Task: estimate the DFT-r2SCAN result for LiTiO(PO4) [Pnma].
Answer: ρ_calc 3.23 g/cm3, decomposition energy (negative if stable) -11 meV atom⁻¹ and atomisation energy per atom 5.82 eV atom⁻¹

Experimentally, ZrO2 (monoclinic, P21/c) has a formation enthalpy of -261.5 kcal/mol, or -3.78 eV/atom (298 K).
Task: estimate the DFT-r2SCAN result for zirconia (ZrO2) [P42/nmc].
Answer: formation energy -3.71 eV atom⁻¹

Q: What does r2SCAN+rVV10 give for TlScTe2 [R-3m]?
A: The ρ_calc is 6.73 g/cm3, the decomposition energy (negative if stable) is -57 meV atom⁻¹ and the atomisation energy per atom is 3.97 eV atom⁻¹.

Q: What does VASP (PBE+U) give for GaN containing the Ba–O defect complex?
A: The energy level above the valence-band maximum (VBM) is 0.7840 eV, the hole capture barrier is 0.0689 eV, the log₁₀ Cp is -7.29 cm³/s and the photoluminescence (PL) transition energy is 2.05 eV.

Task: estimate the DFT-HSE06 result for BiMgSbO6 [P42nm].
Answer: computed electronic band gap 1.79 eV

Task: estimate the Quantum ESPRESSO (ultrasoft) result for Cu/Co1/Ni3/Co1/Rh1/Cu1/Zn1 at +2% strain.
Answer: work function Φ 4.71 eV

Task: estimate the DFT-PBEsol result for Lu2Cu5Zn2S8 [Pm].
Answer: computed electronic band gap 0.00 eV

Task: estimate the DFT-r2SCAN result for RhOF [P21/c].
Answer: volume per atom 11.1 Å^3/atom

Q: What does PET-MAD, harmonic, on a structure that the potential relaxed and DFT didn't give for PtSi39 [I-4] (element: Pt)?
A: The MLIP-predicted lowest ω_opt(Γ) (< 0 if imaginary) is 79 1/cm, the ω_max(Γ) (MLIP, no LO-TO splitting) is 500 1/cm, the lowest cell-doubling zone-boundary phonon frequency (MLIP, imaginary modes shown as negative) is 70 1/cm, the MLIP minimum phonon frequency ω_min (negative if imaginary, otherwise 0) is 0 1/cm, the MLIP maximum phonon frequency is 500 1/cm and the ⟨ωph⟩ (ML potential) is 320 1/cm.

Q: What does r2SCAN+rVV10 give for Ba2SbH [R-3m]?
A: The formation energy is -0.92 eV atom⁻¹.

Task: estimate the VASP (PBEsol with hybrid band edges) result for AlSb:Zn (N_Zn = 10^18.5 cm⁻³, T_growth = 400 °C, anion share = 0.67).
Answer: log₁₀ of the free-hole density nh in cm⁻³ 18.45, acceptor energy level 0.0335 eV and supersaturation of the dopant -0.0623 eV

Q: What does r2SCAN+rVV10 give for the (112) facet of Cs3BN2 [I4/mmm] (remark: perhaps lowered by a distortion)?
A: The specific surface energy is 0.26 J/m^2.

Q: What does DFT-r2SCAN give for NdNiSb [P4/nmm]?
A: The formation energy is -0.87 eV atom⁻¹.

Q: What does DFT-HSE06 give for dolomite-type CaSn(BO3)2?
A: The computed electronic band gap is 5.96 eV.

As measured, InOF (Fddd) has a volume of 12.48 Å³/atom (diffraction).
Q: What does DFT-r2SCAN give for indium oxyfluoride (InOF) [Fddd]?
A: The volume per atom is 12.6 Å^3/atom.

Q: What does DFT-PBEsol give for K2Li3InS4 [P4222]?
A: The magnetization M is 0.00 Bohr magnetons per atom.